Calculated properties

At the PET-OMat-S (machine-learned potential) level, Y₂PdZnSn₄ [P4/mmm] shows an atomic volume of 23.0 Å^3/atom.
According to DFT (PBE), Ta₇WCN₅ [Amm2] has an atomic volume of 11.9 Å^3/atom.
At the DFT (LDA) level, SnGe13 [Cm] (-3% biaxial strain in the (010) plane) shows an atomic volume of 21.6 Å^3/atom.
According to DFT (PBEsol), hexagonal Gd₂O₃ (-4.5% uniaxial strain along [1-100]) has an atomic volume of 13.8 Å^3/atom. Experiment gives unstrained Gd2O3 (Ia-3) a volume of 15.80 Å³/atom (293 K, diffraction).
At the PET-OMAD-S (machine-learned potential) level, Zr₆CN₃ [R3] shows an atomic volume of 14.3 Å^3/atom.
According to DFT (PBE), Bi₃V₃N₈ [Pm] has an atomic volume of 16.8 Å^3/atom.
According to PBE+U, VHfF₇ [P2₁] has an atomic volume of 14.7 Å^3/atom.
According to GFN1-xTB (tight binding), InGa₃O₆ [Cm] has an atomic volume of 11.9 Å^3/atom.
At the rigid-ion Morse (force field) level, Mg₂SiO₄ [I4/mmm] shows an atomic volume of 9.6 Å^3/atom. Experiment gives Mg2SiO4 (Pnma) a volume of 10.37 Å³/atom (diffraction).
At the DFT (PBEsol) level, Fe₃Co₂Ni [Cmmm] (+3% uniaxial strain along [100]) shows an atomic volume of 11.0 Å^3/atom.
At the DFT (PBEsol) level, HgZn₅Se₆ [Pm] shows an atomic volume of 23.4 Å^3/atom.
At the PBE+D3(BJ) level, ZrS₂ [P2₁/c] shows an atomic volume of 19.7 Å^3/atom.
According to DFT (PBEsol), LaZn [Pm3̄m] has an atomic volume of 25.1 Å^3/atom. When it is measured, the volume is 26.37 Å³/atom (diffraction).
According to Tersoff (force field), BeO [P42/mnm] has an atomic volume of 7.9 Å^3/atom. As measured, it has a volume of 6.97 Å³/atom (diffraction).
According to SCC-DFTB (tight binding), 4H-Ag [P63/mmc] (started as P63/mmc) has an atomic volume of 19.3 Å^3/atom. In the lab, it shows a volume of 18.04 Å³/atom (diffraction).
At the DFT (PBE) level, La3Si2F [P-4m2] shows an atomic volume of 27.7 Å^3/atom.
At the PET-OMat-S+D3(BJ) (machine-learned potential) level, InP (+1% biaxial strain in the (001) plane) shows an atomic volume of 25.8 Å^3/atom. In experiments on unstrained InP (F-43m), the volume is 25.27 Å³/atom (diffraction).
According to SevenNet-l3i5 (machine-learned potential), YbMn₂Sb₂ [P3̄m1] (-2% biaxial strain in the (0001) plane) has an atomic volume of 25.4 Å^3/atom. Measurements on unstrained YbMn2Sb2 (P-3m1) find a volume of 26.35 Å³/atom (diffraction).
At the DFT (PBEsol) level, LiNbO3-type InFeO3 [R3c] (+2% biaxial strain in the (11-20) plane) (remark: not the ground state; doubtful) shows an atomic volume of 10.9 Å^3/atom. As measured, unstrained InFeO3 (P63/mmc) has a volume of 11.67 Å³/atom (296 K, diffraction).
At the MACE-MPA-0 (machine-learned potential) level, La₄Y₂O₉ [C2/m] shows an atomic volume of 15.7 Å^3/atom.
According to DFT (PBE), TiSO₅ [Pnma] (-0.8% biaxial strain in the (100) plane) has an atomic volume of 14.0 Å^3/atom. Experiment gives unstrained TiSO5 (Pnma) a volume of 12.95 Å³/atom (298 K, diffraction).
According to PBE+D2, In₂GaSb₂As [Imm2] has an atomic volume of 29.7 Å^3/atom.
According to PBE+U, WTeO6 [P4mm] has an atomic volume of 14.7 Å^3/atom.
According to DFT (PBEsol), MnFe₅ [P2/m] (-0.5% biaxial strain in the (010) plane) has an atomic volume of 10.7 Å^3/atom.